Computed values

TiMoN2 (space group P4/mmm) | optB86b-vdW | average volume per atom: 9.8 Å3/atom
monoclinic disodium carbonate, uniaxial [001] strain of +2% | PBEsol | average volume per atom: 11.6 Å3/atom; vs experimental value: unstrained Na2CO3 (C2/m): volume 11.52 Å³/atom (diffraction)
HfNb2Si3 (space group Cmmm) | PBEsol | average volume per atom: 15.9 Å3/atom
NbSi (space group Cmmm) | PBE | average volume per atom: 15.9 Å3/atom
HfZr2Ti2N5 (space group R3m), +0.75% biaxial strain in the (0001) plane | PBEsol | average volume per atom: 10.8 Å3/atom
Y2Zr3Al3 (space group Amm2), biaxial ε∥ = -2%, (010) plane | MACE-MPA-0 (machine-learned potential) (remark: doubtful: it relaxed to a cell whose proportions differ from the given one's by over 8%) | average volume per atom: 22.0 Å3/atom
CuAlAsBr (space group I212121), +1.6% biaxial strain in the (001) plane | PBE | average volume per atom: 26.2 Å3/atom
HfSnO4 (space group Cmmm), uniaxial [100] strain of +1% | PBE | average volume per atom: 12.8 Å3/atom
α-aluminium orthophosphate, biaxial ε∥ = +1%, (0001) plane | PET-MAD-S 1.6+D3(BJ) (machine-learned potential) | average volume per atom: 12.9 Å3/atom; vs experimental value: unstrained AlPO4 (P3121): volume 12.86 Å³/atom (diffraction)
L11 PdPt | LDA | average volume per atom: 14.5 Å3/atom
NaSrIn3P4 (space group P-43m), +2% biaxial strain in the (001) plane | PET-OMAD-S+D3(BJ) (machine-learned potential) | average volume per atom: 26.7 Å3/atom
rhombohedral barium metatitanate (space group R3m) | MACE-MPA-0 (machine-learned potential) | average volume per atom: 13.5 Å3/atom; vs experimental value: volume 12.85 Å³/atom (diffraction)
lead(II) zirconate (space group Amm2), uniaxial [010] strain of -0.75% | PBEsol | average volume per atom: 14.4 Å3/atom; vs experimental value: unstrained PbZrO3 (Amm2): volume 14.36 Å³/atom (diffraction)
Au2Ni3Sn2 (space group C2/m), uniaxial [001] strain of +1.5% | PET-OMat-S (machine-learned potential) | average volume per atom: 17.4 Å3/atom
LaNi2Ge2 (space group I4/mmm) | PET-OMAD-S (machine-learned potential) | average volume per atom: 16.9 Å3/atom
titanium(IV) oxide (space group P4_2/nmc) | PBEsol | average volume per atom: 9.7 Å3/atom; vs experimental value: TiO2 (P42/mnm): volume 10.40 Å³/atom (diffraction)